DFT results

We ran HSE on CuSn in P6/mmm (remark: doubtful: it includes the strain energy of another functional's geometry) and found that its formation enthalpy is 0.06 eV/atom.
When GePb₃SSe₃ in Cm is calculated with optB86b-vdW (remark: doubtful: it includes the strain energy of another functional's geometry), the formation enthalpy is -0.49 eV/atom.
We ran HSE on Al5NAs4 in Imm2 and found that its formation enthalpy is -0.62 eV/atom.
We ran HSE06+D3(BJ) on CdNSY in R3̄m and found that its formation enthalpy is -0.90 eV/atom.
We ran r²SCAN on W5GeSi4 in P4/mmm and found that its formation enthalpy is 0.27 eV/atom.
When BiBrSSr₄Te in I4̄m2 is calculated with MACE-MPA-0 (machine-learned potential), the formation enthalpy is -1.66 eV/atom.
We ran HSE on AlGaN₄Sc₂ in Pmmm and found that its formation enthalpy is -1.26 eV/atom.
We ran HSE on BeSTe₂Zn₂ in P6₃mc and found that its formation enthalpy is -0.66 eV/atom.
We ran GGA-PBEsol on Ca₂MgNP in P4/mmm and found that its formation enthalpy is -1.00 eV/atom.
We ran r²SCAN on Al₄GaInP₆ in P3m1 and found that its formation enthalpy is -0.62 eV/atom.
We ran r²SCAN+D3(BJ) on lanthanum fluorosulfide (LaSF) in P6̄m2 (remark: doubtful: it includes the strain energy of another functional's geometry) and found that its formation enthalpy is -3.46 eV/atom.
When CuGaHf in Immm is calculated with r²SCAN, the formation enthalpy is -0.39 eV/atom.
We ran LDA on Sc2MgO4 in R3m (remark: doubtful: it includes the strain energy of another functional's geometry) and found that its formation enthalpy is -3.64 eV/atom.
We ran r²SCAN on ordered SnSe₀.₅Te₀.₅ in Pmmn and found that its formation enthalpy is -0.32 eV/atom.
We ran MACE-MPA-0 (machine-learned potential) on C₄Hf₂NbTi in Pmm2 and found that its formation enthalpy is -0.86 eV/atom.
We ran GGA-PBEsol on In₂STe₂ in I4₁md and found that its formation enthalpy is -0.29 eV/atom.
We ran LDA on LaRh2AsP in I4mm and found that its formation enthalpy is -1.03 eV/atom.
We ran HSE on BeLi2Cl4 in I-42m and found that its formation enthalpy is -1.80 eV/atom. Experimentally, BeLi2Cl4 (phase not stated) has a formation enthalpy of -1320 kJ/mol (298 K).
When magnesium telluride (MgTe) in Fm3̄m is calculated with r²SCAN, the formation enthalpy is -0.98 eV/atom. Experimentally, MgTe (P63mc) has a formation enthalpy of -208 kJ/mol (powder, tabulated experimental enthalpy).
When Mo3WSe12 in R-3 is calculated with GAM, the formation enthalpy is 0.19 eV/atom.
When MoN₂Ti in P6̄ is calculated with PET-OMAD-S (machine-learned potential), the formation enthalpy is -1.17 eV/atom.
We ran PET-OMat-S (machine-learned potential) on ZrPtCoZn in I-4m2 and found that its formation enthalpy is -0.56 eV/atom.
When CdGa₂GeO₆ in P3̄m1 is calculated with SevenNet-l3i5+D3(BJ) (machine-learned potential), the formation enthalpy is -1.51 eV/atom.
When inverse Heusler Fe₂GaNi is calculated with r²SCAN+rVV10, the formation enthalpy is -0.19 eV/atom.
We ran r²SCAN on Al₃Fe₄Si in P4/mmm (remark: doubtful: it relaxed to a cell whose proportions differ from the given one's by over 8%) and found that its formation enthalpy is -0.23 eV/atom.
When GeNi₂Zn in P4/mmm is calculated with N12, the formation enthalpy is -0.39 eV/atom.
When Hg₂Mg₂SSe₃ in P3m1 is calculated with PET-OMAD-S (machine-learned potential), the formation enthalpy is -0.71 eV/atom.
We ran r²SCAN on Ag₆CuIn₄Ni in Cm and found that its formation enthalpy is 0.00 eV/atom.
When ordered In₀.₅Ga₀.₅Te in Cm is calculated with LDA, the formation enthalpy is -0.23 eV/atom.
When Ta3NbAs4Se4 in Pm is calculated with LDA (remark: doubtful: it includes the strain energy of another functional's geometry), the formation enthalpy is -0.44 eV/atom.
When Li₂SbSc in P4/mmm is calculated with HSE (remark: doubtful: it includes the strain energy of another functional's geometry), the formation enthalpy is -0.64 eV/atom.
We ran LDA on MgNiPtZn in I4̄m2 (remark: doubtful: it includes the strain energy of another functional's geometry) and found that its formation enthalpy is -0.47 eV/atom.